BiBa₄SbO₈ in Cmmm, orthorhombic was studied in DFT-r2SCAN, where its direction-averaged hole mass mh (harmonic mean) equals 1.018 m0.
Au2HgSiS2Se2 in Fmm2 was studied in DFT-r2SCAN, where its ρ equals 7.366 g/cm³, its mean nearest-neighbor separation equals 2.309 Å, its unit cell dimension a equals 8.027 Å, its b equals 8.417 Å, its c-axis lattice parameter equals 11.28 Å and its ⟨d⟩ from the Au site to its 4 NNs equals 2.570 Å.
Within DFT-PBEsol, Al₅P₄Sb in Imm2, orthorhombic is found to have a direction-averaged hole mass mh (harmonic mean) of 0.338 m0, a G_Hill of 41.48 GPa, a Young's modulus (Voigt–Reuss–Hill average) of 105.7 GPa, a ν_VRH of 0.275 and an empirical Vickers hardness estimate of 6.263 GPa.
HfCs₂Cl₄Br₂ in C2/m, monoclinic (biaxially strained by +3% in the (100) plane, cell otherwise fixed) was studied in optB88-vdW, where its energy difference ΔE with respect to the unstrained lattice equals 6.356 meV/atom and its average in-plane normal stress (+ tensile, − compressive) equals 0.953 GPa.
GaCu₂Ti in F4̄3m, cubic was studied in DFT-HSE06, where its ΔEf equals -0.19 eV per atom.
Within DFT (LDA), HfCoNiSi3 in R3m is found to have a volume of 14.0 A^3/atom.
Within DFT (LDA), AgK₅O₂Po in P4/mmm, tetragonal is found to have a Debye temperature from elastic wave velocities of 203.3 K.
Within r²SCAN+rVV10, BaAg2SiSe4 in I-42m is found to have a volume of 25.7 A^3/atom.
CdAuI₃ in C2/m, monoclinic was studied in r²SCAN+D3(BJ), where its frequency of the lowest Γ-point optical mode (negative values denote imaginary frequencies) equals 12.01 1/cm, its direction-averaged optical dielectric constant equals 5.598 and its long-wavelength refractive index n∞ averaged over polarisation directions equals 2.366.
Zn₂SeTe in Pmc2₁, orthorhombic was studied in HLE17, where its calculated minimum vertical band gap equals 1.944 eV. In the lab, ZnSe0.5Te0.5 (alloy, F-43m) shows a band gap of 2.3 eV.
Within DFT-HSE06, SnCd₂LaGe in I4mm, tetragonal is found to have a calculated energy gap of 0.00 eV.
SnZrHf in P4/nmm, tetragonal was studied in DFT-PBEsol (remark: without LO-TO splitting), where its highest Γ-point phonon frequency equals 200 1/cm.
Ca₂SrAs₂ in P3̄m1, trigonal was studied in N12-SX, where its calculated energy gap equals 2.16 eV.
Al₄PAs₂Sb in R3m, rhombohedral was studied in MACE-MPA-0 (machine-learned potential), where its ΔEf equals -0.40 eV per atom.
Within DFT (LDA), ZnSiPAs in I212121 is found to have a volume of 19.5 A^3/atom.
CaMgO₂ in R3̄m, rhombohedral (biaxial ε∥ = -1.6%, (0001) plane) was studied in HSE06+BSE, where its refractive index n at 589 nm with electron-hole interaction equals 1.955.
orthorhombic MoB (biaxial ε∥ = -0.8%, (001) plane) was studied in PBEsol+DMFT, where its max. long-lived d moment (PM state) equals 0.037 μB, its largest instantaneous d-shell magnetic moment equals 1.715 μB and its QP mass enhancement equals 1.085.
Ga2AlPAs2 in I-4m2 (+1.6% biaxial strain in the (001) plane) was studied in DFT-HSE06, where its calculated minimum vertical band gap equals 1.977 eV.
Within r²SCAN+rVV10, Mo₅CrV₄ in Amm2, orthorhombic is found to have an average DOS within approximately ±0.4 eV of the Fermi level of 0.648 states/eV per atom and a ΔE_mix vs. I4/mmm V₂Cr₃ and I4/mmm V₂Mo₃ of 21.32 meV/atom.
Within DFT-HSE06, Ca₂Au₂AsBi in P3m1, trigonal is found to have an average DOS within approximately ±0.2 eV of the Fermi level of 0.058 states/eV per atom, a G_Hill of 24.31 GPa, a Young's modulus (Voigt–Reuss–Hill average) of 62.20 GPa, a C11 of 121.8 GPa, a C12 of 71.85 GPa and a C13 of 26.64 GPa.
Ge₂BiInTe₅ in Cm, monoclinic was studied in DFT (LDA), where its calculated energy gap equals 0.00 eV.
Al₂PtIr in Fm3̄m, cubic was studied in MACE-MPA-0 (machine-learned potential), where its ΔEf equals -0.88 eV per atom.
Within HSE06+D3(BJ), Al₂Se₅ in C2/m, monoclinic (ε_[010] = -1%, uniaxial) is found to have a frequency of the lowest Γ-point optical mode (negative values denote imaginary frequencies) of -91.05 1/cm.
AlTa in P2₁3, cubic (in the TaSn lattice) was studied in TM, where its average DOS within approximately ±0.2 eV of the Fermi level equals 0.904 states/eV per atom.
Within DFT-PBEsol, SrPtZn2 in R-3m is found to have an average DOS within approximately ±0.2 eV of the Fermi level of 0.473 states/eV per atom, a Fermi-surface average of vF of 5.991 10⁵ m/s, a G_Hill of 22.45 GPa, a Young's modulus (Voigt–Reuss–Hill average) of 60.43 GPa, a C11 of 152.2 GPa and a C12 of 77.54 GPa.
CrB-type ScSi in Cmcm, orthorhombic (ε_[010] = -3%, uniaxial) was studied in GAM, where its volume equals 16.4 A^3/atom.
HfTiSe4 in C2/c was studied in optB88-vdW, where its average DOS within approximately ±0.4 eV of the Fermi level equals 0.295 states/eV per atom.
VNbB₂ in Amm2, orthorhombic was studied in RPA@r²SCAN, where its ΔEf equals -0.80 eV per atom.
rhombohedral NbKO₃ in R3m, rhombohedral was studied in WC, where its ΔEf equals -2.63 eV per atom. In experiments on NbKO3 (orthorhombic perovskite, Amm2), the formation enthalpy is -1336 kJ/mol (powder, 298 K, oxide melt solution calorimetry with thermochemical cycle).
Within DFT (LDA), CaMg₃O₄ in Pmmm, orthorhombic is found to have a ΔEf of -3.06 eV per atom.
ZnHgMgS₃ in Pmm2, orthorhombic was studied in DFT-r2SCAN, where its ρ equals 4.729 g/cm³, its mean nearest-neighbor separation equals 2.417 Å, its unit cell dimension a equals 3.980 Å, its b equals 3.986 Å, its c-axis lattice parameter equals 17.11 Å and its ⟨d⟩ from the S site to its 4 NNs equals 2.452 Å.
Within DFT (LDA), Mg₂K₂Si₂O₇ in P3̄1m, trigonal (P = 4.5 GPa) is found to have a frequency of the lowest Γ-point optical mode (negative values denote imaginary frequencies) of 149.7 1/cm.